DFT results

ordered CdS0.25Te0.5Se0.25 (Pmm2) by r2SCAN meta-GGA → volume 31.0 Å³/atom
ordered In0.5Al0.5P0.25As0.75 (Pmm2) by DFT (PBEsol) → volume 24.7 Å³/atom
Zr2TaNbSi4 (P2/m), -1% biaxial strain in the (100) plane by PET-OMAD-S (machine-learned potential) → volume 17.6 Å³/atom
InGa2P2As (P3m1), P = 6 GPa by DFT (PBEsol) → volume 21.1 Å³/atom
sodium oxide (Na2O) (Pn-3m), P = 2 GPa by DFT-LDA → volume 18.8 Å³/atom [lab value: Na2O (Fm-3m) at ambient pressure: volume = 14.25 Å³/atom (diffraction)]
TaWO4 (Cmmm) by DFT (PBEsol) → volume 11.4 Å³/atom
HfNbAlC (P6_3mc) by DFT (PBE) → volume 15.6 Å³/atom
NiCu4 (R-3m), +2.4% uniaxial deformation along [0001] by DFT (PBEsol) → volume 11.2 Å³/atom
tungsten disilicide (WSi2) (Fm-3m) by DFT (PBE) → volume 17.1 Å³/atom [lab value: WSi2 (I4/mmm): volume = 13.48 Å³/atom (diffraction)]
Zn3InScO6 (R3m) by MACE-MPA-0 (machine-learned potential) → volume 12.9 Å³/atom
In4GaYN6 (Cm) by r2SCAN meta-GGA → volume 15.3 Å³/atom
Mg6SeTe5 (Cmmm) by PET-MAD-S 1.6 (machine-learned potential) → volume 25.4 Å³/atom
calomel (mercurous chloride), biaxially strained by +1% in the (100) plane by r2SCAN+D3(BJ) → volume 27.3 Å³/atom [lab value: unstrained HgCl (I4/mmm): volume = 27.35 Å³/atom (diffraction)]
BaCaMn2O6 (P4/mmm) by r2SCAN meta-GGA (remark: not the ground state) → volume 11.2 Å³/atom
MoSSe (P-6m2) by DFT-LDA → volume 18.2 Å³/atom
KScCd2F8 (Cm), +0.75% uniaxial deformation along [010] by MACE-MPA-0 (machine-learned potential) → volume 19.0 Å³/atom
ordered Cd0.5Zn0.5S0.75Se0.25 (P3m1) by SevenNet-0 (machine-learned potential) → volume 23.9 Å³/atom
V2CrTa3C6 (C2/m), biaxially strained by +1.6% in the (100) plane by DFT (PBEsol) → volume 10.1 Å³/atom
TiRh2CuAl8 (Cmmm), -1.5% uniaxial deformation along [001] by DFT (PBE) → volume 17.6 Å³/atom
gallium arsenide (GaAs), biaxially strained by +2% in the (110) plane by DFT (PBEsol) → volume 23.4 Å³/atom [lab value: unstrained GaAs (F-43m): volume = 22.59 Å³/atom (diffraction)]
CSi2N4 (P2_1/m), +2% uniaxial deformation along [010] by DFT (PBEsol) → volume 9.1 Å³/atom
D019 Ti3Ga (P63/mmc) by DFT (PBEsol) → volume 15.7 Å³/atom [lab value: volume = 16.54 Å³/atom (diffraction)]
TiNiGe2Si2 (C2), at 5 GPa by DFT-LDA → volume 13.3 Å³/atom
TiCuAl2 (Imm2) by SevenNet-0 (machine-learned potential) → volume 14.9 Å³/atom